Computed values

With r²SCAN, we obtain for Hf1 Mg1 O6 Sc2 (R3) a V/N of 11.6 A^3/atom. With r²SCAN, we obtain for Au2 Bi1 Pd1 (P4/mmm) an occupation n_4d per Pd atom of 9.4, an E<sub>F</sub>-referenced center of mass of the occupied Pd 4d partial DOS of -2.18 eV, an occupation n_5d per Au atom of 9.7, an E<sub>F</sub>-referenced center of mass of the occupied Au 5d partial DOS of -4.39 eV, an occupation n_6s per Bi atom of 1.9 and an E<sub>F</sub>-referenced center of mass of the occupied Bi 6s partial DOS of -11.00 eV. Calculations on cubic terbium dihydride with r²SCAN yield a V/N of 11.9 A^3/atom. When it is measured, the volume is 12.03 Å³/atom (diffraction). With r²SCAN+rVV10, we obtain for C16H14Cl2Cu2N2O2 (P21/c) a mean Bader basin volume V<sub>Bader</sub> of N of 13.3 Å^3, a mean Bader basin volume V<sub>Bader</sub> of H of 6.4 Å^3, a mean Bader basin volume V<sub>Bader</sub> of Cu of 11.8 Å^3, a mean Bader basin volume V<sub>Bader</sub> of C of 10.0 Å^3, a mean Bader basin volume V<sub>Bader</sub> of O of 18.4 Å^3 and a mean Bader basin volume V<sub>Bader</sub> of Cl of 28.4 Å^3. With r²SCAN+rVV10 shifted to the HSE06 gap, we obtain for Ag2 Br8 K1 Re1 (P-1) an index of refraction at 20° to the b-axis for a wavelength of 589 nm of 0.75, an index of refraction at 589 nm along a principal axis tilted 17° from a of 2.22 and a refractive index at 589 nm at 39° to the c axis of 2.34. Calculations on Al1 In4 Sr2 Zn3 (P-4m2) with r²SCAN yield an occupation n_3p per Al atom of 2.4 and an E<sub>F</sub>-referenced center of mass of the occupied Al 3p partial DOS of -3.20 eV. With r²SCAN+rVV10, we obtain for the 119Sn Mössbauer effect in I6 S2 Sn5 (C2/m) a site-averaged isomer shift δ<sub>IS</sub> (CaSnO<sub>3</sub> or SnO<sub>2</sub> reference) of 3.75 mm/s. Calculations on Ni2 Sr1 Zn2 (I4/mmm) with r²SCAN yield a reflectance dip wavelength of 400 nm and a R<sub>min</sub> at the reflectivity dip of 58 %. Calculations on Ba2 Bi4 Mg1 Zn1 (I-4m2) with r²SCAN+rVV10 yield an interband ε<sub>2</sub> at 3 eV of 15 and an interband ε<sub>2</sub> at 5 eV of 7.5. Calculations on Ag1 Ni1 Sr3 (C2/m) with r²SCAN yield a free-carrier plasma frequency of 2.43 eV, a v<sub>F</sub>,rms of 3.30 ×10⁵ m/s, a λ × ρ<sub>0</sub> of 31.2 ×10⁻¹⁶ Ω m², an ω<sub>p</sub>,min of 2.05 eV, a plasma frequency along the direction where it is highest of 2.99 eV and a ρλ product along the best axis of 23.0 ×10⁻¹⁶ Ω m². Calculations on Rh12 Ti3 V1 (P4/mmm) with r²SCAN yield a G of 148 GPa, a tensile modulus of 373 GPa, a Poisson's ratio ν of 0.26, a density ρ of 10.7 g/cm³, an inverse volume compressibility of 259 GPa and a universal anisotropy of 0.45. With r²SCAN, we obtain for Ca11Ga7 (Fm-3m) a formation enthalpy of -0.44 eV atom⁻¹. Calculations on Co1 Sn1 (Pnma) with r²SCAN yield a maximum local spin magnetic moment μ<sub>spin</sub> within a sphere of 1.31 Bohr magnetons and a min E(other magnetic orders) − min E(altermagnetic orders) of -98 meV per magnetic atom. Calculations on Ba2 Cu1 F2 O2 (I4/mmm) with r²SCAN yield an E above hull of 7 meV per atom, a crystal binding energy relative to isolated atoms of 5.05 eV atom⁻¹ and a density ρ of 6.06 g/cm³. With r²SCAN, we obtain for La2 Mg6 Zn3 (P-62m) a free-carrier plasma frequency of 3.53 eV, a v<sub>F</sub>,rms of 4.59 ×10⁵ m/s, a λ × ρ<sub>0</sub> of 19.0 ×10⁻¹⁶ Ω m², an ω<sub>p</sub>,min of 2.81 eV, a plasma frequency along the direction where it is highest of 4.64 eV and a ρλ product along the best axis of 11.7 ×10⁻¹⁶ Ω m². With r²SCAN, we obtain for InSbO4 (P21/c) a C<sub>46</sub> of 8.1 GPa.